DFT results

MnZnF4 (space group Cmmm); DFT (PBE); volume: 12.9 Å³ per atom
33R-silicon carbide, uniaxially strained by +3% along [11-20]; MEAM (force field); volume: 10.5 Å³ per atom; vs lab value: unstrained SiC (P3m1): volume = 10.33 Å³/atom (diffraction)
BaSb2 (space group P6/mmm); PET-MAD-S 1.6 (machine-learned potential); volume: 36.7 Å³ per atom; vs lab value: BaSb2 (P21/m): volume = 34.73 Å³/atom (293 K, diffraction)
ordered W0.5Mo0.5Ge0.5Si1.5 (space group Amm2), uniaxially strained by -2.25% along [010]; DFT (PBE); volume: 13.8 Å³ per atom
CuAlO2 (space group P4mm); DFT (PBE) (remark: doubtful); lattice constant c: 3.314 Å
Ti3VO8 (space group P-4m2), uniaxially strained by +3% along [001]; DFT (PBE); largest spin moment on one atom: 0.979 μB; energy relative to the unstrained cell: 3.094 meV/atom; uniaxial stress, positive in tension: 2.764 GPa
iron(II,III) oxide (space group I4_1md); DFT (PBEsol); density: 5.335 g/cm³; mean distance to the nearest neighbour: 1.874 Å; lattice constant a: 5.822 Å; lattice constant c: 8.503 Å; mean distance from the Fe site to its 4 nearest neighbours: 1.946 Å; vs lab value: Fe3O4 (inverse spinel, Fd-3m): density = 5.2 g/cm³
HgZn3S4 (space group P-4m2), -1.2% biaxial strain in the (001) plane; DFT (PBE); theoretical band gap: 1.20 eV
copper gallium sulfide (space group I-42d), same cell size and shape as CuGaSe2; PBEsol+D3(BJ); theoretical band gap: 0.28 eV; vs lab value: unstrained CuGaS2 (chalcopyrite, I-42d): band gap = 2.5 eV (298 K)
Sr6FeIr2O12 (space group C2/m); PBE+U; magnetic moment: 0.38 μB per atom
AlB7N8 (space group P-6m2), 1 GPa; r²SCAN+D3(BJ); change in volume: -2.856 %
ordered Sn0.25Si0.25Ge0.5 (space group P3m1), ε_biax = -1% in the (0001) plane; PET-MAD-S 1.6 (machine-learned potential); volume: 24.7 Å³ per atom
Rb2SnF6 (space group P-3m1), on the lattice of Rb2GeF6; SCAN (remark: doubtful); hole mass (harmonic mean over directions): 5.783 m_e
ordered Ba0.5Ca0.5TiO3 (space group Pm), 4 GPa; DFT (PBEsol); hole mass (harmonic mean over directions): 1.162 m_e
ordered WS0.5Se1.5 (space group P3m1), +1% [1-100] uniaxial strain, lateral dimensions fixed; PBE+D3(BJ); energy relative to the unstrained cell: 0.970 meV/atom; uniaxial stress, positive in tension: 1.934 GPa
ScGa3Al2N6 (space group P3m1); hybrid DFT (HSE06); theoretical band gap: 3.92 eV
Bi4S3Te3, sheet; PBE+D3(BJ); hole mass (harmonic mean over directions): 0.275 m_e
GeSi3 (space group P-4m2), +3.6% biaxial strain in the (100) plane; GFN1-xTB (tight binding) (remark: doubtful: the gap is so narrow that the bands may be crossed or inverted); theoretical smallest direct gap: 0.285 eV
ordered Ba0.5Sr0.5HfO3 (space group P4/mmm); DFT (PBEsol); formation energy: -3.50 eV per atom
Ge2BiSbSe5 (space group R3m), ε_biax = +0.5% in the (0001) plane; rev-vdW-DF2; lattice constant a: 4.034 Å; lattice constant c: 50.59 Å; density: 6.085 g/cm³; mean distance to the nearest neighbour: 2.773 Å; shortest distance from Sb to its first shell of neighbours: 2.835 Å; longest distance from Sb to its first shell of neighbours: 2.968 Å
W2MoS6 (space group P3m1), ε_biax = +1.5% in the (0001) plane; rVV10; energy relative to the unstrained cell: 6.715 meV/atom; mean in-plane stress, positive in tension: 3.784 GPa
ordered Sn0.5Ge0.5S2, sheet; HSE06+D3(BJ); electron affinity: 5.34 eV
Mg6WSO12 (space group R-3); DFT (PBE); theoretical smallest direct gap: 3.089 eV
AlSb2PTe5 (space group P-3m1), P-3m1 order with 33% unlike pairs; DFT-LDA; theoretical band gap: 0.00 eV